| Formula | Space group | System | Method | Remark | Result | measured |
|---|---|---|---|---|---|---|
| CrNbO₆Sr₂ | C2/m, monoclinic | at 6 GPa | HSE12 | not the ground state | calculated band gap 3.90 eV | CrNbO6Sr2 (Fm-3m) at ambient pressure: band gap 2.36 eV (diffuse reflectance) |
| stannite Cu₂GeHgTe₄ | I4̄2m, tetragonal | - | DFT (r2SCAN) | - | formation enthalpy -0.15 eV/atom | - |
| Sn3Si5 | R3m | - | DFT-LDA | - | formation enthalpy 0.15 eV/atom | - |
| AuCu₂Se₄V | P4̄2m, tetragonal | - | DFT (r2SCAN) | without LO-TO splitting | highest Γ-point phonon frequency 331 1/cm | - |
| Cu₄Si₂Zr₃ | P6̄2m, hexagonal | - | DFT (PBEsol) | doubtful | intrinsic resistivity at 300 K 80.3 μΩ·cm | - |
| ZrW2B2 | I4/mmm | - | DFT (r2SCAN) | - | average volume per atom 13.1 Å³ per atom | - |
| W2MnCo3Ga2 | I4mm | - | DFT (PBEsol) | - | formation enthalpy -0.13 eV/atom | - |
| CdH₆Pt | R3̄, rhombohedral | - | RPA@PBEsol | doubtful: it includes the strain energy of another functional's geometry | formation enthalpy 0.17 eV/atom | - |